{"formula": "stannite Cu2ZnSiTe4", "sg": "I-42m, no. 121", "xc": "r2SCAN+rVV10", "lattice thermal conductivity in its best direction at 300 K by the Boltzmann equation in r2SCAN [W/(m K)]": 10.02}
{"formula": "ScAlCO", "sg": "P63mc, no. 186", "xc": "Meep, on r2SCAN with the gap of HSE06", "wire grid's extinction ratio at 193 nm [dB]": 36.7, "wire grid's transmittance at 193 nm [%]": 20}
{"formula": "In5Se8 (100)", "sg": "F-43m, no. 216", "xc": "r²SCAN", "surface energy [J/m²]": 0.09}
{"formula": "luzonite-type In0.25Ga0.75N", "xc": "HSE", "calculated least direct gap [eV]": 2.16, "density [g/cm³]": 6.40, "energy above competing phases [meV/atom]": 74, "observed": "In0.25Ga0.75N (alloy, P63mc): band gap = 2.55 eV (film, 105 nm, 295 K, optical transmission)"}